DFT results

Compound, Space group, System, Method, Remark, Result, expt.
Al₇As₆GaP₂, Pm, +2% biaxial (100) strain at constant perpendicular cell length, GLLB-SC, -, CBM effective mass 0.22 m_e, -
HgMg₂Te₃, Imm2, -, r2SCAN, -, hole effective mass mh* harmonically averaged over directions 0.355 m_e; Hill shear modulus 13.66 GPa; Hill Young's modulus EH 36.64 GPa; Voigt-Reuss-Hill Poisson ratio ν_VRH 0.341; longitudinal acoustic velocity (polycrystalline average) 3.333 km/s, -
La4AgZn2Al, C2, -, BEEF-vdW, -, density of states N(E) averaged over approximately EF ± 0.4 eV 0.951 states/eV per atom, -
Ba4SiGe3, Cm, -, BEEF-vdW, -, computed electronic band gap 0.00 eV, -
Al₂IrMg₄Pt, P6̄m2, (0001)-plane biaxial strain: -2%, PET-OMAD-S (machine-learned potential), -, volume 17.0 Å³ per atom, -
Fe3Pt, Pm-3n, spins parallel, PBEsol, -, volume 12.6 Å³ per atom, Fe3Pt (Pm-3m): volume 12.97 Å³/atom (diffraction)
CuPt₅, Cmmm, -, MEAM (force field), -, K0 255 GPa, -
Ga₅SiSr₅, P6̄m2, -, r²SCAN+rVV10, -, density of states N(E) averaged over approximately EF ± 0.4 eV 0.326 states/eV per atom, -
Ir₄Mn₃, I4/mmm, -, r2SCAN, -, density of states N(E) averaged over approximately EF ± 0.2 eV 0.825 states/eV per atom; spin polarization near the Fermi level 35.59 %; largest local magnetic moment (spin contribution) 3.064 μB, -
NaNbSe₂, P6̄m2, -, HSE06, -, formation energy per atom -1.16 eV per atom, -
Bi₄CsK₂RbSr₄, I4mm, -, WC, -, onset energy of strong light absorption (abs. coeff. 10/μm) 1.722 eV; spectral reflectance at 589 nm 36.14 %; refractive index n (λ = 589 nm) 3.728; Im(ñ) at 589 nm 0.997; refractive index n (λ = 193 nm) 0.722; Im(ñ) at 193 nm 1.046, -
PbGe4S3Te2, I4mm, -, rSCAN, doubtful: the gap is so narrow that the bands may be crossed or inverted, computed electronic band gap 0.12 eV, -
N₈Si₅Sn, Pm, +2.25% [010]/[001] shear strain, GFN1-xTB (tight binding), -, computed min. direct gap 1.769 eV, -
Al₈GaSi, P1, -, WC, -, computed electronic band gap 0.00 eV, -
Co₂Ni₇, P3̄1m, -, r2SCAN, -, magnetic moment per atom 0.98 Bohr magnetons per atom, -
hafnium oxide (HfO₂), Pmn2₁, +1.12% [100]/[010] shear strain, PBEsol, -, elastic strain energy 0.397 meV per atom; σ_shear 1.029 GPa, -
Ca2MnCrF10, P-1, at 6 GPa, AM05, -, magnetic moment per atom 0.50 Bohr magnetons per atom, -
Mn16SnGe, C2/m, -, HSEsol, -, computed electronic band gap 0.00 eV, -
C12H12N2Te2, P-1, at 4 GPa, r2SCAN, -, hole effective mass mh* harmonically averaged over directions 0.830 m_e, -
PdNiSn6, P-1, -, SOGGA, -, density of states N(E) averaged over approximately EF ± 0.2 eV 0.469 states/eV per atom, -
CdPb₂SnTe₄, R3m, ordered R3m structure with 30% unlike-atom pairs, HSE06, doubtful: it includes the strain energy of another functional's geometry, configurational energy (R3̄m ordering taken as zero) -1.221 meV per atom, -
BaF₆InV, P312, -, PBEsol, -, largest local magnetic moment (spin contribution) 1.839 μB, -
WZn₂Zr₅, I4/mmm, -, PET-OMAD-S (machine-learned potential), -, "elastic tensor component C44 43.95 GPa; Voigt-Reuss-Hill Poisson ratio ν_VRH 0.413; longitudinal acoustic velocity (polycrystalline average) 3.966 km/s; speed of sound (shear waves, polycrystal) 1.530 km/s; Debye temperature from elastic constants 193.9 K", -
Fe9Co2Pt, P4/mmm, -, LDA, -, frequency of the lowest Γ-point optical mode (negative values denote imaginary frequencies) 118.2 cm-1, -
BaCd₃Mg₂, P4/mmm, -, PET-OMat-S (machine-learned potential), -, frequency of the lowest Γ-point optical mode (negative values denote imaginary frequencies) 52.62 cm-1, -
Si₇Sn, P4̄m2, -, PET-OMAD-S (machine-learned potential), -, Hill shear modulus 39.70 GPa; Hill Young's modulus EH 102.0 GPa; elastic tensor component C11 140.6 GPa; elastic tensor component C12 38.22 GPa; elastic tensor component C13 59.08 GPa; elastic tensor component C33 116.7 GPa, -
AlFeGa, I4mm, under 4 GPa pressure, PBE0, -, computed electronic band gap 1.81 eV, -
CrV2WN4, P-6m2, +1.5% uniaxial strain along [0001], r2SCAN, -, unit cell dimension a 2.767 Å; lattice constant c 10.83 Å; ρ 9.104 g/cm^3; average nearest-neighbour interatomic distance 2.083 Å; minimum first-shell distance around V 2.057 Å; longest V bond length in the first coordination shell 2.116 Å, -
MgPb₃Se₃Te, Pmm2, -, B1WC, -, onset energy of strong light absorption (abs. coeff. 10/μm) 1.891 eV; spectral reflectance at 589 nm 44.81 %; refractive index n (λ = 589 nm) 4.880; Im(ñ) at 589 nm 0.892; refractive index n (λ = 193 nm) 1.196; Im(ñ) at 193 nm 1.635, -
Cu₃Ni₂, Immm, +2% biaxial (100) strain at constant perpendicular cell length, HISS, -, computed electronic band gap 0.00 eV, -
calcium scandate (CaSc₂O₄), Pnma, under 10 GPa pressure, r2SCAN, -, longest O bond length in the first coordination shell 2.383 Å; relative volume change -5.649 %, -
Al₆As₂PSb₃, Cm, -, PBEsol, doubtful: it relaxed to a cell whose proportions differ from the given one's by over 8%, hole effective mass mh* harmonically averaged over directions 0.230 m_e, -